First-principles data

## Si2CGe (P-4m2), Bi substituting for Ge, 1 in 8
DFT (PBEsol) results
lattice parameter a: 3.438 Å
unit cell dimension c: 10.37 Å
⟨d⟩ from the doped site to its 4 NNs: 2.697 Å
relative change in volume per atom: 1.412 %

## AlGaPSb (R3m), Se_{P}, 1 out of 7
vdW-DF2 results
remark: doubtful
electronic density of states near the Fermi level (within about 0.4 eV): 0.113 states/eV per atom

## C15 Laves phase Pd2Ba, neutral V_{Pd}, 24 atoms per supercell
r2SCAN+rVV10 results
electronic density of states near the Fermi level (within about 0.4 eV): 0.231 states/eV per atom

## CoHfSi (F-43m)
PET-OMat-S (machine-learned potential) results
remark: without LO-TO splitting
ω_max(Γ): 256 cm-1

## TaGeSi (Fdd2), (010) surface, 4.4 Å film
DFT (PBE) results
WF: 4.4 eV

## SnNiAg2(100) surface (P4/nmm), film 6.3 angstroms in thickness
WC results
remark: doubtful: it includes the strain energy of another functional's geometry
γ_surf: 1.1 J/m^2

## NbTaO5 (P2/m), F_{O} (next to 2 Nb), 1 out of 20
SevenNet-l3i5 (machine-learned potential) results
substitutional energy: -0.4 eV

## ScAlN2 (I41/amd), (001) surface, 8.3 Å film
BLYP results
electron affinity: 2.1 eV

## TiZrO4(100) surface (I-4m2), film 3.9 angstroms in thickness
HSEsol results
electron affinity: 3.2 eV

## AlMgB4(100) surface (Immm), film 4.6 angstroms in thickness
r2SCAN meta-GGA results
electronic density of states near the Fermi level (within about 0.2 eV): 0.338 states/eV per atom

## GaIn2P3(100) surface (I-4m2), film 10.1 angstroms in thickness
DFT (PBEsol) results
γ_surf: 0.7 J/m^2

## Fe2MoHfSb2 (R3m)
DFT (PBEsol) results
enthalpy of formation: -0.3 eV atom⁻¹

## BiSnCuAu(11-20) surface (P3m1), film 8.9 angstroms in thickness
DFT (PBE) results
WF: 4.4 eV

## orthorhombic SnAg3(100) surface, film 7.3 angstroms in thickness
PET-OMat-S (machine-learned potential) results
γ_surf: 0.6 J/m^2

## tetrataenite (FeNi)
DFT (PBEsol) results
lattice parameter a: 2.467 Å
unit cell dimension c: 3.533 Å
density ρ: 8.845 g/cm^3
mean nearest-neighbor separation: 2.467 Å
minimum interatomic distance: 2.467 Å
expt.: a = 2.533, c = 3.582 Å (diffraction); FeNi (tetrataenite, P4/mmm): density 8.275 g/cm³ (calculated from cell)

## PdNiGe2(100) surface (Pmn21), film 7.0 angstroms in thickness
optB86b-vdW results
remark: doubtful: it includes the strain energy of another functional's geometry
γ_surf: 1.5 J/m^2

## ZrTiN2 (P-6m2), (11-20) surface, 9.1 Å film
DFT (PBEsol) results
WF: 3.7 eV

## As2Te3 (C2/m), freestanding sheet, thickness of 2 layers
r2SCAN+D3(BJ) results
theoretical VBM–CBM gap: 0.7 eV
expt.: bulk As2Te3 (C2/m): band gap 1.0 eV (298 K)

## 3C-AlN(110) surface, film 6.2 angstroms in thickness
DFT (PBE) results
γ_surf: 2.2 J/m^2

## SnGe2SeTe2 (P3m1), As_{Se}, 1 out of 4
r2SCAN meta-GGA results
remark: doubtful: it includes the strain energy of another functional's geometry
substitutional energy: 0.7 eV

## Zr6CN5 (C2/m)
WC results
electronic density of states near the Fermi level (within about 0.4 eV): 0.291 states/eV per atom

## Sc2OSSe (P63mc)
SevenNet-0 (machine-learned potential) results
remark: without LO-TO splitting
ω_max(Γ): 372 cm-1

## Al5Ni2PtRu2 (P4/mmm)
DFT (PBEsol) results
second-order elastic constant C33: 318.6 GPa
second-order elastic constant C44: 108.6 GPa
Poisson's ratio νH in the Hill approximation: 0.300
speed of sound (longitudinal, polycrystalline): 6.121 km s⁻¹
speed of sound (shear waves, polycrystal): 3.273 km s⁻¹
elastic Debye temperature θD: 464.5 K

## BiIn2Ni6Sb (Pmm2)
r2SCAN meta-GGA results
electronic density of states near the Fermi level (within about 0.4 eV): 0.544 states/eV per atom